Calculated properties

crystal & space group & case & method & calculated E$_{gap}$ [eV] & experiment \\
\hline
(11-20) Al2 N1 P1 surface & #156 & 10.5 Å film & PBE & 0.98 & - \\
Cl1 O1 Ti1 & #59 & freestanding sheet, 1 layer & rev-vdW-DF2 & 0.00 & bulk Cl1 O1 Ti1 (Pmmn): band gap 1.8 eV (bulk) \\
In2PSb & P3m1 & (11-20) surface, 4.4 Å film & PBE & 1.64 & - \\
Al1 O4 Sc1 Zn1 & #74 & - & PBEsol & 3.38 & - \\
PdHg & - & (110) film, about 11 Å thick & r2SCAN & 0.00 & - \\
ordered In$_{0.5}$Al$_{0.5}$Se & - & freestanding sheet & PBEsol & 1.69 & - \\
Al1 As1 & - & - & GW (G0W0@PBE) & 1.97 & band gap 2.17 eV (298 K) \\
(11-20) ordered AlAs$_{0.5}$Sb$_{0.5}$ surface & #160 & 10.6 Å film & PBE & 0.55 & - \\
alpha-HAlO$_2$ & - & - & HSE06 & 7.38 & - \\
(11-20) ordered ZnS$_{0.5}$Se$_{0.5}$ surface & #156 & 7.9 Å film & HSE06@PBE & 3.32 & - \\
NiFe & P-6m2 & (11-20) surface, 7.4 Å film & PBEsol & 0.00 & - \\
geikielite (MgTiO$_3$) & #148 & - & PBE & 3.55 & band gap 3.7 eV (geikielite) \\
GeSi5 & C2/m & - & GFN1-xTB (tight binding) & 0.48 & - \\
GeBiSbTe4 & R3m & - & HSEsol & 0.60 & GeBiSbTe4 (trigonal, R-3m): band gap 0.2 eV \\
(0001) Al1 Ga1 O3 surface & #148 & 13.3 Å film & PBEsol & 3.75 & Al1 Ga1 O3 (alloy, R-3c): band gap 6.45 eV (film, XPS energy-loss onset) \\
Co1 Si1 Ti1 & #189 & - & r2SCAN+rVV10 & 0.00 & - \\